Simulation summary

trigonal Al2Cd2Te5 [P-3m1, No. 164] by PBEsol+D3 (remark: doubtful: it includes the strain energy of another functional's geometry) → E_f -0.29 eV/atom
rhombohedral SnMgC2N4 [R-3m, No. 166] by WC → E_f -0.24 eV/atom
cubic SnZr5N8 [F-43m, No. 216] by PBEsol → E_f -1.33 eV/atom
cubic GaIr3 [Fm-3m, No. 225] by RPA@PBEsol (remark: doubtful: it includes the strain energy of another functional's geometry) → E_f 0.19 eV/atom
tetragonal Cu3PTe4 [I-42m, No. 121] by PBEsol → E_f 0.01 eV/atom
hexagonal ZnSe [P63mc, No. 186], started as P63mc (form 1) by LDA (remark: doubtful: it includes the strain energy of another functional's geometry) → E_f -0.64 eV/atom [expt.: ZnSe (F-43m): formation enthalpy = -164 kJ/mol (experimental value from handbooks)]
hexagonal CuNi3CaB [P6/mmm, No. 191] by SevenNet-0 (machine-learned potential) → E_f -0.34 eV/atom
orthorhombic PbCsI2Br [Pmmm, No. 47] by PBEsol → E_f -1.23 eV/atom
cubic Ag3Pt [Pm-3m, No. 221] by HSE06 → E_f -0.02 eV/atom
tetragonal Al12AuPtSr2 [I4/mmm, No. 139] by AM05 → E_f -0.35 eV/atom
rhombohedral AlInO3 [R3c, No. 161] by AM05 → E_f -2.34 eV/atom
MgCd6Te7 [R3m] by PET-MAD-S 1.6+D3(BJ) (machine-learned potential) → E_f -0.62 eV/atom